DFT results

K₅NpF₉ [#36] / r2SCAN+U / V/N 17.2 Å3/atom
Er₂Pd₂Pb [#127] / r²SCAN / V/N 21.7 Å3/atom; vs experiment: volume 21.52 Å³/atom (diffraction)
LiCdTeI [R3m] / r2SCAN+rVV10 / V/N 33.8 Å3/atom
LaIrO₅ [#2] / r²SCAN / V/N 14.7 Å3/atom
La₃Pd₂Cu [#123] / r²SCAN / V/N 24.6 Å3/atom
Sr₂SiSe₄ [#40] / r2SCAN+rVV10 / V/N 28.2 Å3/atom
fcc Ti / r²SCAN / V/N 17.5 Å3/atom; vs experiment: Ti (P63/mmc): volume 17.66 Å³/atom (diffraction)
La3RuAg2 [Immm] / r²SCAN / V/N 29.0 Å3/atom
CuMnSbS₄ [#74] / r²SCAN / V/N 19.6 Å3/atom
Ba2UO2(PO4)2 [P-1] / r²SCAN / V/N 15.9 Å3/atom; vs experiment: volume 15.52 Å³/atom (293 K, diffraction)
L12 Ni₃Ge / r²SCAN / V/N 11.0 Å3/atom
C24H12Cl4N4O2S8 [P-1] / r2SCAN+rVV10 / V/N 12.6 Å3/atom; vs experiment: volume 13.26 Å³/atom (293 K, diffraction)
Sr₂In₃Bi₂ [#12] / r2SCAN+rVV10 / V/N 31.7 Å3/atom
Ti2PdPtAl2 [P-6m2] / r²SCAN / V/N 15.3 Å3/atom
ScHfGa₆ [#123] / r²SCAN / V/N 16.8 Å3/atom
Ta4Ir5Zn [P4/mmm] / r²SCAN / V/N 15.4 Å3/atom